| formula | space group | system | method | remark | result | experiment |
|---|---|---|---|---|---|---|
| hafnium nitride (Hf3N4) | Fd-3m | neutral N vacancy defect (Vac_N), cell size N_atoms = 28 | DFT-PBEsol | doubtful | computed widest band gap in the vicinity of the Fermi level 0.499 eV | undoped Hf3N4 (cubic (c-Hf3N4), I-43d): band gap = 1.8 eV |
| ordered Hf0.75Zr0.25O2 | Amm2 | neutral Hf vacancy defect (Vac_Hf) (site 1 of 2), cell size N_atoms = 24 | DFT-r2SCAN | - | computed widest band gap in the vicinity of the Fermi level 2.653 eV; computed E_LUMO − E_HOMO 0.979 eV | - |
| ordered Ga0.5Al0.5Sb | P3m1 | neutral He at an interstitial site (He_i), cell size N_atoms = 36 | B3LYP | - | computed widest band gap in the vicinity of the Fermi level 1.363 eV; computed E_LUMO − E_HOMO 1.363 eV | - |
| BiScSb2Te6 | - | neutral antisite Bi on the Te sublattice (Bi_Te) (site 5 of 6) in a sheet, cell size N_atoms = 20 | DFT-PBEsol | - | computed widest band gap in the vicinity of the Fermi level 0.721 eV; computed E_LUMO − E_HOMO 0.000 eV | - |
| Se | P3121 | neutral H at an interstitial site (H_i), cell size N_atoms = 27 | PBE+D3(BJ) | - | computed widest band gap in the vicinity of the Fermi level 0.211 eV; computed E_LUMO − E_HOMO 0.000 eV | undoped Se (hexagonal selenium, P3121): band gap = 1.8 eV (quoted experimental value) |
| ZrTiS4 | Pmmn | - | HSEsol | - | computed widest band gap in the vicinity of the Fermi level 1.409 eV; computed E_LUMO − E_HOMO 1.409 eV | - |
| ordered W0.8Mo0.2SSe | Cm | - | GFN1-xTB (tight binding) | - | computed widest band gap in the vicinity of the Fermi level 1.457 eV; computed E_LUMO − E_HOMO 1.457 eV | - |
| SnSi5C6 | P3m1 | - | HSE06@PBE | - | computed widest band gap in the vicinity of the Fermi level 1.591 eV; computed E_LUMO − E_HOMO 1.591 eV | - |
| titanium sulfide (TiS3) | - | neutral S vacancy defect (Vac_S) (3-fold site) in a sheet, cell size N_atoms = 32 | DFT-PBEsol | - | computed widest band gap in the vicinity of the Fermi level 0.215 eV; computed E_LUMO − E_HOMO 0.215 eV | - |
| Cd2SeTe | P-4m2 | neutral Te-on-Se antisite, 32-atom cell | HSE06@PBE | - | computed widest band gap in the vicinity of the Fermi level 1.224 eV; computed E_LUMO − E_HOMO 1.224 eV | - |
| Zn4Mg3S6Se | P1 | neutral Mg vacancy defect (Vac_Mg) (site 2 of 3), cell size N_atoms = 28 | DFT-HSE06 | doubtful: the moment doesn't fit the electron count, so bands are partly filled on this k-mesh | computed widest band gap in the vicinity of the Fermi level 2.951 eV; computed E_LUMO − E_HOMO 0.000 eV; M_tot per cell 1.5 Bohr magnetons; maximum local spin moment 0.248 Bohr magnetons | - |
| lithium gold sulfide (LiAuS) | Fddd | - | PBE0+D4 | - | computed widest band gap in the vicinity of the Fermi level 2.868 eV; computed E_LUMO − E_HOMO 2.868 eV | - |